{"compound": "monoclinic F2H4N2Sn", "space_group": "C2/m", "system": "+2.25% [001]/[010] shear strain", "method": "r2SCAN+D3(BJ)", "mean distance to the nearest neighbour [Å]": 1.310, "shortest distance from Sn to its first shell of neighbours [Å]": 2.021, "longest distance from Sn to its first shell of neighbours [Å]": 2.152}
{"compound": "monoclinic MoSi2Ti", "space_group": "P2_1/m", "method": "DFT-PBE", "remark": "doubtful: it includes the strain energy of another functional's geometry", "formation energy [eV/atom]": -0.51}
{"compound": "rhombohedral Al3O6Sc", "space_group": "R3", "system": "uniaxially strained by +3.6% along [0001]", "method": "DFT-PBEsol", "energy relative to the unstrained cell [meV/atom]": 11.45, "uniaxial stress, positive in tension [GPa]": 11.10}
{"compound": "zincblende AlAs", "system": "-3% equibiaxial strain in (001)", "method": "DFT-PBE", "volume [Å³/atom]": 22.8, "observed": "unstrained AlAs (F-43m): volume 22.67 Å³/atom (diffraction)"}
{"compound": "HfRhGe", "space_group": "P-62m", "system": "at 4 GPa", "method": "DFT-r2SCAN", "change in volume [%]": -1.953}
{"compound": "trigonal CsI2Rb", "space_group": "P-3m1", "system": "lattice parameters set to CsRbBr2 values", "method": "DFT-PBEsol", "static dielectric constant": 4.6}
{"compound": "rhombohedral AlGa2LuO6", "space_group": "R3", "system": "R3 ordering, 23% unlike pairs", "method": "PBE+D3", "remark": "doubtful: it includes the strain energy of another functional's geometry", "formation energy [eV/atom]": -2.53}
{"compound": "trigonal AsClTi", "space_group": "P3m1", "method": "PBE+D3(BJ)", "remark": "doubtful", "mean electronic relative permittivity": 19.31}
{"compound": "Ta4GeAlC2", "space_group": "P-6m2", "method": "SevenNet-l3i5 (machine-learned potential)", "formation energy [eV/atom]": -0.55}
{"compound": "orthorhombic SnTe5", "space_group": "Cmcm", "method": "optB88-vdW", "remark": "doubtful: it includes the strain energy of another functional's geometry", "formation energy [eV/atom]": 0.07}
{"compound": "PbSiCSn", "space_group": "P3m1", "method": "rev-vdW-DF2", "density of states within about 0.4 eV of the Fermi level [states/eV per atom]": 0.370}
{"compound": "wurtzite CuCl", "space_group": "P63mc", "system": "+2% biaxial strain in the (0001) plane", "method": "DFT-PBE", "volume [Å³/atom]": 20.5, "observed": "unstrained CuCl (P63mc): volume 21.25 Å³/atom (diffraction)"}
{"compound": "orthorhombic As5In8Sb3", "space_group": "Pmm2", "system": "Pmm2 ordering, 54% unlike pairs", "method": "r2SCAN+rVV10", "remark": "doubtful: it includes the strain energy of another functional's geometry", "formation energy [eV/atom]": -0.27}
{"compound": "MnVO3", "space_group": "R-3", "system": "on the lattice of MnNiO3", "method": "SevenNet-0 (machine-learned potential)", "shear modulus (Hill average) [GPa]": 36.34, "Young's modulus (Hill average) [GPa]": 104.3, "elastic constant C11 [GPa]": 357.4, "elastic constant C12 [GPa]": 289.4, "elastic constant C13 [GPa]": 235.8, "elastic constant C33 [GPa]": 260.8}
{"compound": "S2Ta", "system": "two-dimensional (2D) nanosheet, -1.6% equibiaxial in-plane strain", "method": "DFT-r2SCAN", "work function [eV]": 6.03}
{"compound": "Tb2Fe17C3", "space_group": "R-3m", "method": "DFT-PBE", "volume [Å³/atom]": 12.2}
{"compound": "trigonal NbReSe8W2", "space_group": "P3m1", "method": "PBE+D3(BJ)", "formation energy [eV/atom]": -0.51}
{"compound": "orthorhombic Cd2PbS3", "space_group": "Imm2", "method": "DFT-HSE06", "computed band gap [eV]": 2.47}
{"compound": "monoclinic AgP2", "space_group": "P2_1/c", "system": "+2% (001) biaxial strain, out-of-plane dimension fixed", "method": "DFT-PBEsol", "mean distance to the nearest neighbour [Å]": 2.302, "shortest distance from Ag to its first shell of neighbours [Å]": 2.482, "longest distance from Ag to its first shell of neighbours [Å]": 2.805}
{"compound": "ZrSnSe4", "space_group": "P2/m", "method": "PBE+D3(BJ)", "volume [Å³/atom]": 25.2}
{"compound": "monoclinic Pb3Se2SnTe2", "space_group": "Pm", "method": "DFT (LDA)", "volume [Å³/atom]": 30.3}
{"compound": "ScSbSeSTe", "system": "sheet, -1% biaxial strain in its plane", "method": "DFT-PBE", "remark": "doubtful", "electron affinity [eV]": 4.65}
{"compound": "hexagonal PTa", "space_group": "P6_3/mmc", "system": "pressure: 7.5 GPa", "method": "DFT-PBE", "density of states within about 0.2 eV of the Fermi level [states/eV per atom]": 0.333, "mean Fermi velocity [10⁵ m/s]": 3.909}
{"compound": "In4SbAs3", "space_group": "P3m1", "system": "-1.6% biaxial strain in the (0001) plane", "method": "PBEsol0", "computed band gap [eV]": 0.75}
{"compound": "tetragonal CrHg2O4", "space_group": "I4/mmm", "method": "revPBE+U", "net magnetic moment [μB/atom]": 0.22}
{"compound": "orthorhombic CuMgSe2", "space_group": "Pmn2_1", "method": "PET-OMat-S (machine-learned potential)", "lowest optical phonon at the zone centre (negative if imaginary) [cm⁻¹]": 43.47}
{"compound": "trigonal F6GeK2", "system": "uniaxially strained by -1% along [0001]", "method": "DFT-PBEsol", "mean transverse strain [%]": 0.180}
{"compound": "monoclinic O3PbTe", "space_group": "P2_1/m", "system": "uniaxially strained by +1% along [010]", "method": "HSE06@PBE", "computed band gap [eV]": 3.42}
{"compound": "tetragonal AgCoCu3", "space_group": "I4mm", "system": "+0.8% equibiaxial strain in (001)", "method": "DFT-PBEsol", "volume [Å³/atom]": 12.3}
{"compound": "monoclinic MoO9ReW", "space_group": "P2/m", "system": "lattice parameters set to CrWMoO9 values", "method": "DFT-PBEsol", "computed band gap [eV]": 0.00}
{"compound": "IrPdNi2Ge4", "space_group": "Pm", "method": "DFT (LDA)", "computed band gap [eV]": 0.00}
{"compound": "trigonal MoS2Se2W", "space_group": "P3m1", "method": "vdW-DF-cx", "computed band gap [eV]": 0.19, "observed": "MoS2Se2W (alloy, P63/mmc): optical gap 1.74 eV (nanostructure, UV-Vis absorbance)"}